PBE+U predicts that BaNi2Mn2O8 (R-3) has a largest atomic spin magnetic moment of 1.850 μB.
r2SCAN predicts that La4Al3FeO12 (Im-3m) (+1.2% biaxial strain in the (001) plane) has a largest atomic spin magnetic moment of 4.101 μB.
HSEsol predicts that bismuth ferrite (BiFeO3) (R3c) (+1% biaxial strain in the (10-10) plane) has a largest atomic spin magnetic moment of 3.958 μB. Measurements on unstrained BiFeO3 (R3c) find an ordered moment of 3.8 μB (for Fe, approximate).
PBE+U predicts that CrAl3O6 (R3) (at 1.5 GPa) has a largest atomic spin magnetic moment of 2.833 μB.
RPBE gives CsVBr3 (P63/mmc) (remark: not the ground state) a largest atomic spin magnetic moment of 2.499 μB. When CsVBr3 (P63/mmc) is measured, the ordered moment is 1.87 μB (for V, neutron diffraction).
LDA predicts that CaTiCl5 (C2/c) has a largest atomic spin magnetic moment of 1.045 μB.
HSE06 predicts that LuVHg (Fmm2) has a largest atomic spin magnetic moment of 2.958 μB.
PBE predicts that HgMnSSe (P3m1) (on the lattice of HgZnSSe) has a largest atomic spin magnetic moment of 4.168 μB.
LAK predicts that BiMn2VO7 (Cm) has a largest atomic spin magnetic moment of 3.753 μB.
PBEsol gives Ruddlesden–Popper potassium tetrafluoronickelate(II) (remark: not the ground state) a largest atomic spin magnetic moment of 1.698 μB. When it is measured, the ordered moment is 2 μB (K2NiF4 type, for Ni).
LDA gives a 2D slab of CdNi2Br6 (+2% uniaxial strain in its plane, at right angles to a shortest lattice vector, other dimensions held) a largest atomic spin magnetic moment of 1.314 μB, an E(ε) − E(0) of 2.174 meV per atom and a uniaxial stress (tension positive) of 0.876 N/m.
PW91 gives CaRuO2Se (P4/mmm) (at 15 GPa) (remark: doubtful) a largest atomic spin magnetic moment of 0.001 μB.
PBE gives MgMnSe2 (Cm) (+1.5% biaxial strain in the (001) plane) a largest atomic spin magnetic moment of 4.352 μB, an E(ε) − E(0) of 2.124 meV per atom and an average in-plane stress (tensile positive) of 0.872 GPa.
rSCAN predicts that Al2Mo (Fm-3m) (remark: doubtful) has a largest atomic spin magnetic moment of 1.820 μB.
PBE predicts that Ba3ZrRuSnO9 (Amm2) (remark: doubtful) has a largest atomic spin magnetic moment of 1.396 μB.
PBEsol predicts that CeZn5 (P6/mmm) (-1.2% biaxial strain in the (11-20) plane) has a largest atomic spin magnetic moment of 0.436 μB, an E(ε) − E(0) of 2.607 meV per atom and an average in-plane stress (tensile positive) of -1.853 GPa.
r²SCAN+rVV10 gives Cr2OSeI2 (Pmm2) a largest atomic spin magnetic moment of 3.192 μB.
PBE predicts that Nb2CrB2 (P4/mbm) has a largest atomic spin magnetic moment of 0.000 μB.
r2SCAN predicts that CuV2N2O10 (P21/c) has a largest atomic spin magnetic moment of 0.920 μB.
r2SCAN gives Mg2Mn3O8 (Pmn21) a largest atomic spin magnetic moment of 2.900 μB.
PBEsol predicts that Ca2LaRuO6 (R-3) has a largest atomic spin magnetic moment of 1.977 μB.
r2SCAN predicts that SrV4Au3O12 (P-1) has a largest atomic spin magnetic moment of 1.710 μB.
PBE+U gives Li2CrF5 (C2/c) a largest atomic spin magnetic moment of 2.910 μB.
PBE+U gives LiLa4CrO8 (Cmmm) a largest atomic spin magnetic moment of 2.830 μB.